DFT results

- CrWMo₂Pt₈ intermetallic (space group I4/mmm, no. 139): TPSS magnetic moment per atom 0.1 μB/atom
- Al₂PtIr₂FeTi₂ (space group P4̄m2, no. 115): optB88-vdW magnetic moment per atom 0.1 μB/atom
- Ti₂Ta₂CN₃ (space group P3m1, no. 156): SCAN magnetic moment per atom 0.2 μB/atom
- YCo₄Ga intermetallic (space group F4̄3m, no. 216), [001] axis strained uniaxially by -3%: AM05 magnetic moment per atom 0.8 μB/atom [observed: unstrained YCo4Ga (alloy, P6/mmm): saturation moment per atom 0.7167 μB (4 K, magnetisation to 9 T)]
- Fe₂AuC (iron gold carbide) (space group C2/m, no. 12): r2SCAN+rVV10 magnetic moment per atom 0.9 μB/atom
- TiCo₃Al₂ intermetallic (space group P4/mmm, no. 123): DFT (r2SCAN) magnetic moment per atom 0.2 μB/atom
- Sr₂FeWO₆ (strontium iron tungsten oxide) (space group Fm3̄m, no. 225): DFT-PBEsol magnetic moment per atom 0.4 μB/atom
- TiNiIrSn (space group I-4m2), on the lattice of TiIrRhSn: LDA+SOC magnetic moment per atom 0.2 μB/atom
- Fe₆Co₂NiPd₃ intermetallic (space group C2/m, no. 12): DFT-PBEsol magnetic moment per atom 1.7 μB/atom
- Ag₂RuBr₆ (silver ruthenium bromide) (space group Fm3̄m, no. 225): OFR2 (remark: not the ground state) magnetic moment per atom 0.2 μB/atom
- Fe₂InB₂ (iron indium boride) (space group Cmmm, no. 65): LAK magnetic moment per atom 0.0 μB/atom
- Fe₂Co₃Sn intermetallic (space group P3̄m1, no. 164), same cell size and shape as Fe₂Co₃Ge: hybrid DFT (HSE06) magnetic moment per atom 1.8 μB/atom
- Heusler SnCo₂Mn, uniaxial [110] strain of +3%, laterally clamped: DFT (r2SCAN) magnetic moment per atom 1.3 μB/atom [observed: unstrained SnCo2Mn (Fm-3m): saturation moment per atom 1.225 μB (polycrystal, 4.2 K, magnetisation at 70 kOe)]
- CuZnSn₂O₆ (copper zinc tin oxide) (space group R3, no. 146): TASK magnetic moment per atom 0.1 μB/atom
- CuAgAsO₄ (space group I4̄, no. 82): PBEsol+SOC magnetic moment per atom 0.1 μB/atom
- CoNi₃Ag₂ intermetallic (space group P2/m, no. 10): AM05 magnetic moment per atom 0.6 μB/atom
- SrMn₂P₂ (strontium manganese phosphide) (space group P3̄m1, no. 164): HISS (remark: doubtful: it relaxed to a cell whose proportions differ from the given one's by over 8%) magnetic moment per atom 2.0 μB/atom
- Co₂Ni₃Ru₃ intermetallic (space group Immm, no. 71): DFT-PBEsol magnetic moment per atom 0.4 μB/atom
- YMnPb intermetallic (space group P6₃/mmc, no. 194): vdW-DF magnetic moment per atom 1.1 μB/atom
- CaMnF₆ (calcium manganese fluoride) (space group R3̄, no. 148), (0001) biaxial strain, ε = +1.5%: DFT-PBEsol magnetic moment per atom 0.4 μB/atom
- PbMnF₆ (lead manganese fluoride) (space group R3̄m, no. 166): r2SCAN+rVV10 magnetic moment per atom 0.4 μB/atom
- NbFePt₂ intermetallic (space group P4/mmm, no. 123), same cell size and shape as NbZnPt₂: MS-B86bl magnetic moment per atom 0.3 μB/atom
- ordered Ti₀.₂Hf₀.₈ (space group R3̄m, no. 166): DFT-PBEsol (remark: doubtful) magnetic moment per atom 0.3 μB/atom
- TiBiS2 (space group P-6m2), +3.6% shear strain between [11-20] and [0001]: SCAN magnetic moment per atom 0.2 μB/atom
- L10 MnPd (space group P4/mmm), -0.5% biaxial strain in the (001) plane: hybrid DFT (HSE06) magnetic moment per atom 0.0 μB/atom
- FeIrRh₃ intermetallic (space group Cm, no. 8): hybrid DFT (HSE06) (remark: not the ground state) magnetic moment per atom 0.9 μB/atom
- TiVTa₂O₈ (titanium vanadium tantalum oxide) (space group Imm2, no. 44): DFT-PBEsol magnetic moment per atom 0.2 μB/atom
- Ni₂Ge₃O₈ (space group C2/m, no. 12): DFT (r2SCAN) magnetic moment per atom 0.3 μB/atom
- gamma-Ni₂SiO₄, (110) biaxial strain, ε = -0.8%: DFT-PBEsol magnetic moment per atom 0.6 μB/atom
- L12 FePt₃ (space group Pm3̄m, no. 221): DFT (r2SCAN) magnetic moment per atom 1.2 μB/atom [observed: Fe0.25Pt0.75 (alloy, Fm-3m): saturation moment per atom 0.94 μB (4.2 K, magnetization)]
- Pd7Ni (space group Fm-3m): DFT (LDA) magnetic moment per atom 0.3 μB/atom
- Mg3MnO4 (space group Pm-3m): DFT (r2SCAN) magnetic moment per atom 0.0 μB/atom